First-principles data

Formula & Symmetry & Case & Theory & Remark & Result & measured \\
\hline
IrSn2(111) & #225 & 11.0 Å film & PBEsol & - & WF 4.5 eV & - \\
O3SnZn & #12 & - & PBEsol & - & unit cell dimension a 11.13 Å; unit cell dimension b 3.219 Å; cell parameter along the c axis 8.184 Å; ρ 5.709 g/cm3; average nearest-neighbor distance 1.982 Å; β angle of the conventional unit cell 112.9 ° & - \\
Zr2FeCo3 & R-3m & Na substituting for Zr, 25% Na & LAK & - & DOS near E_F (about ±0.4 eV) 0.692 states/eV per atom; spin polarization P close to the Fermi level -23.71 %; net spin magnetization integrated over the cell 10.95 Bohr magnetons; maximum local spin moment 2.766 Bohr magnetons & - \\
rock-salt ScN & Fm-3m & - & r2SCAN & - & calculated largest eigenvalue gap in the neighborhood of the Fermi level 0.328 eV; calculated HOMO-LUMO energy gap ΔE_HL 0.328 eV & band gap 1.2 eV (rock salt, ARPES) \\
Y3Au2 & - & (100) film, about 8 Å thick, with Pt for the outermost Au & r2SCAN & - & WF 3.4 eV & - \\
Sc3InN4 & Pm-3m & - & PET-MAD-S 1.6 (machine-learned potential) & - & θ_D from elastic constants 746.1 K & - \\
BCoFe(010) & #46 & 10.0 Å film & PBEsol & - & average nearest-neighbor distance 2.039 Å; extent of the slab's atomic coordinates along the surface normal 9.011 Å; shortest nearest-neighbor distance 1.842 Å & - \\
ordered HfTe1.5S1.5 & - & 2D sheet, under +1% of biaxial strain in its plane & PBEsol & doubtful & WF 4.5 eV & - \\
N2Sr(100) & #139 & 13.5 Å film & PBE & - & average nearest-neighbor distance 1.678 Å; extent of the slab's atomic coordinates along the surface normal 11.62 Å; shortest nearest-neighbor distance 1.204 Å & - \\
Hg2S2TeZn & #8 & - & r2SCAN & - & unit cell dimension a 7.361 Å; unit cell dimension b 12.50 Å; cell parameter along the c axis 4.246 Å & - \\
B19 IrW(100) & - & 8.9 Å film & PBEsol & - & surface energy 3.0 J/m² & - \\
B4CoFe3Ni4 & #38 & - & PET-OMat-S (machine-learned potential) & - & bulk modulus B_0 234 GPa & - \\